compound; symmetry; case; theory; remark; result; measured
TiW4; No. 87; -; optPBE-vdW; -; density of states within about 0.2 eV of the Fermi level 0.567 states/eV per atom; -
YCuSi; No. 129; pressurized to 1.5 GPa; AM05; -; volume 17.6 Å³/atom; YCuSi (P63/mmc) at ambient pressure: volume = 18.49 Å³/atom (diffraction)
TaSn3Se8; P2/m; -; rev-vdW-DF2; -; "density 6.307 g/cm³; mean distance to the nearest neighbour 2.680 Å; lattice constant a 6.763 Å; lattice constant b 3.772 Å; lattice constant c 12.06 Å; β of the conventional cell 90.40 °"; -
WCo3Al2; No. 123; -; r2SCAN; doubtful: two programs disagree under PBEsol; extinction coefficient at 589 nm 3.229; -
CdAs2; Pna21; -; TASK; doubtful; hole mass (harmonic mean over directions) 0.610 m_e; CdAs2 (tetragonal, I4122): hole mass = 0.346 m_e (single crystal, transverse, cyclotron resonance)
LiBa4Nb3O12; Im-3m; -; evGW@r²SCAN; -; calculated band gap 4.66 eV; -
Ba2ZnSO6; No. 166; -; PBEsol; -; mean electron effective mass 0.35 m_e; -
trirutile copper(II) tantalate; -; -; TPSSh; -; largest spin moment on one atom 0.716 μB; -
NiAgF4; No. 65; -; SCAN+rVV10; -; formation energy -1.82 eV/atom; -
Ag5Au2; I4/mmm; +1% biaxial strain in the (100) plane; HSE06; -; volume 17.9 Å³/atom; -
MnPS3 (manganese phosphorus trisulfide); No. 12; -; LDA; -; largest spin moment on one atom 4.317 μB; ordered moment = 4.43 μB (monoclinic layered, antiferromagnetic, for Mn, neutron powder diffraction)
MnS2; P63mc; spins up-down-up-down; rev-vdW-DF2; -; "largest spin moment on one atom 2.704 μB; energy relative to the parallel start -3.157 meV per Mn atom; density of states within about 0.4 eV of the Fermi level 0.460 states/eV per atom"; MnS2 (Pa-3): ordered moment = 5 μB (for Mn, 4.2 K)
YSc3In2N6; No. 38; biaxially strained by -2.4% in the (001) plane; PBEsol; -; calculated band gap 0.68 eV; -
MnTiVO4; Cm; +0.8% biaxial strain in the (010) plane; r2SCAN; -; net magnetic moment 0.39 μB/atom; -
beta-O; R-3m; -; r²SCAN+D3(BJ); doubtful; hole mass (harmonic mean over directions) 4.228 m_e; -
IrPd7; No. 225; -; r2SCAN; -; "density of states within about 0.2 eV of the Fermi level 1.639 states/eV per atom; shear modulus (Hill average) 61.68 GPa; Young's modulus (Hill average) 168.5 GPa; elastic constant C11 254.3 GPa; elastic constant C12 186.5 GPa; elastic constant C44 91.98 GPa"; -